{"formula": "ordered Ba2As0.5P0.5(101) slab", "sg": "P4/mmm, tetragonal", "case": "17.6 Å thick film", "xc": "r²SCAN", "⟨dNN⟩ [angstrom]": 3.308, "slab thickness between the outermost nuclei [angstrom]": 15.78, "shortest nearest-neighbor distance [angstrom]": 3.270}
{"formula": "Ti3Co2Cu", "sg": "P4/mmm", "xc": "EAM (force field)", "incompressibility [GPa]": 123}
{"formula": "intermetallic Ag3Cu4", "sg": "I4/mmm, tetragonal", "xc": "EAM (force field)", "lowest optical phonon frequency at Γ (imaginary shown as negative) [cm⁻¹]": 63.59}
{"formula": "S3 Se5 Sn3 Ti1", "sg": "Pm, monoclinic", "case": "2D sheet, 1 monolayer", "xc": "r²SCAN+D3(BJ)", "cleaving energy [J/m2]": 0.3}
{"formula": "intermetallic CaCu2Al", "case": "(11-20) thin film, ~10 Å thick, outermost Al replaced by Ga", "xc": "r²SCAN", "density of states within about 0.2 eV of the Fermi energy [states/eV per atom]": 0.520}
{"formula": "lanthanum copper phosphide (La2Cu6P3)", "sg": "P-62m, hexagonal", "case": "(10-10) slab, 12.4 Å thick film", "xc": "HSE", "calculated Eg [eV]": 0.0}
{"formula": "intermetallic NbPt3(100) slab", "sg": "Pmmn, orthorhombic", "case": "9.1 Å thick film", "xc": "GGA-PBEsol", "calculated Eg [eV]": 0.0}
{"formula": "Rb6HgS4", "sg": "P63mc", "case": "P substituting for S (8-fold site), 1 in 16", "xc": "GGA-PBEsol", "substitution energy [eV]": 2.8}
{"formula": "intermetallic CaMg3", "sg": "P6_3/mmc, hexagonal", "xc": "MEAM (force field)", "volume per atom [Å3/atom]": 26}
{"formula": "hafnium platinum sulfide (HfPt2S6)", "sg": "R-3, rhombohedral", "case": "Bi_Hf, 1 of 4 replaced", "xc": "optB88-vdW", "remark": "doubtful: the moment doesn't fit the electron count, so bands are partly filled on this k-mesh", "calculated maximum gap around the Fermi energy [eV]": 0.424, "calculated ε(lowest unoccupied) − ε(highest occupied) [eV]": 0.000}
{"formula": "Al5 As4 N1", "sg": "Cm, monoclinic", "xc": "GGA-PBEsol", "remark": "without LO-TO splitting", "ω_max(Γ) [cm⁻¹]": 647}
{"formula": "ZnAs2", "sg": "P43212", "case": "(001) surface, 4.8 Å film", "xc": "HSEsol", "ionization energy [eV]": 5.3}
{"formula": "Co2MoSi3", "sg": "R3m", "case": "Sb substituting for Si (site 1 of 3), 1 in 12", "xc": "DFT-LDA", "remark": "doubtful: it includes the strain energy of another functional's geometry", "substitution energy [eV]": 1.9}
{"formula": "intermetallic Mg4LaIr2(100) slab", "sg": "P4_2/mnm, tetragonal", "case": "8.4 Å thick film", "xc": "HSE", "remark": "doubtful: it includes the strain energy of another functional's geometry", "surface energy per unit area [J/m2]": 1.3}
{"formula": "LaCuAlSi2", "sg": "I-4m2", "xc": "PET-OMat-S (machine-learned potential)", "enthalpy of formation [eV atom⁻¹]": -0.5}
{"formula": "ordered Cd0.2Zn0.8O", "sg": "I-4m2, tetragonal", "case": "Ga_Zn (site 1 of 2), 1 of 20 replaced", "xc": "r²SCAN", "a-axis lattice constant [angstrom]": 3.278, "c-axis length [angstrom]": 23.49, "average distance from the impurity site to the 4 nearest atoms [angstrom]": 1.870, "volumetric strain based on volume per atom [%]": 0.286}
{"formula": "BaSr", "sg": "P-3m1", "case": "(10-10) surface, 11.0 Å film", "xc": "DFT-LDA", "workfunction [eV]": 2.5}
{"formula": "niobium tungsten titanium oxide (Nb2WTiO8)", "sg": "Cmmm, orthorhombic", "case": "(010) slab, 10.3 Å thick film", "xc": "HSE", "workfunction [eV]": 4.0}
{"formula": "intermetallic Zr3Al2", "sg": "P4_2/mnm, tetragonal", "xc": "vdW-DF2", "remark": "doubtful: it includes the strain energy of another functional's geometry", "enthalpy of formation [eV atom⁻¹]": -0.4, "experimental value": "formation enthalpy -245 kJ/mol (tetragonal Al2Zr3 type (tP20), 298 K, solution calorimetry in liquid Al)"}
{"formula": "intermetallic CsK2Au2", "case": "(100) thin film, thickness ≈ 10 Å, indices referred to the ordered cell, Na substituted for the outermost K", "xc": "GGA-PBEsol", "workfunction [eV]": 2.5}
{"formula": "potassium sodium palladium selenide (KNaPdSe2)", "sg": "Cmc2_1, orthorhombic", "case": "(110) slab, 10.7 Å thick film", "xc": "HSE", "calculated Eg [eV]": 0.3}
{"formula": "Z phase (NbCrN)", "case": "neutral B_i, supercell size: 24 atoms", "xc": "r²SCAN", "maximum atomic displacement in the host lattice [angstrom]": 0.331}
{"formula": "strontium palladium telluride (SrPdTe)", "sg": "I4_1md, tetragonal", "case": "(110) slab, 14.1 Å thick film", "xc": "SCAN+rVV10", "remark": "doubtful: it includes the strain energy of another functional's geometry", "surface energy per unit area [J/m2]": 0.7}
{"formula": "Ge2 Si1 Zr3", "sg": "C2/c, monoclinic", "xc": "DFT-LDA", "density of states within about 0.4 eV of the Fermi energy [states/eV per atom]": 0.373}
{"formula": "Ge1 Pt1 Si2 Zr2", "sg": "Pmn2_1, orthorhombic", "xc": "GGA-PBEsol", "Debye temperature (elastic) [K]": 370.1}
{"formula": "intermetallic CaRhZn", "sg": "C2/m, monoclinic", "case": "Ga_Zn, 1 of 12 replaced", "xc": "rev-vdW-DF2", "density of states within about 0.4 eV of the Fermi energy [states/eV per atom]": 0.590}
{"formula": "CoNi", "sg": "P-6m2", "case": "(11-20) surface, 4.9 Å film", "xc": "MEAM (force field)", "surface energy per unit area [J/m2]": 2.0}
{"formula": "Mg3ZnO4", "sg": "R3m", "xc": "HSEsol", "calculated maximum gap around the Fermi energy [eV]": 4.237, "calculated ε(lowest unoccupied) − ε(highest occupied) [eV]": 4.237}
{"formula": "Y7RuO12", "sg": "P1", "case": "close pair", "xc": "HSE", "calculated maximum gap around the Fermi energy [eV]": 2.376, "calculated ε(lowest unoccupied) − ε(highest occupied) [eV]": 2.376, "total spin magnetic moment of the cell [Bohr magnetons]": 2, "highest spin magnetic moment among all atomic sites [Bohr magnetons]": 0.740}
{"formula": "rubidium lithium rhodium hydride (Rb2LiRhH6)", "sg": "P-3m1, trigonal", "case": "(11-20) slab, 8.9 Å thick film", "xc": "HSE", "slab thickness between the outermost nuclei [angstrom]": 8.168, "shortest nearest-neighbor distance [angstrom]": 1.638}
{"formula": "intermetallic Nb2Co3Ag(010) slab", "sg": "Ama2, orthorhombic", "case": "12.4 Å thick film", "xc": "HSE", "calculated Eg [eV]": 0.0}
{"formula": "yttrium thallium indium bromide (YTl2InBr6)", "sg": "R3, rhombohedral", "xc": "HSE", "calculated maximum gap around the Fermi energy [eV]": 3.879, "calculated ε(lowest unoccupied) − ε(highest occupied) [eV]": 3.879}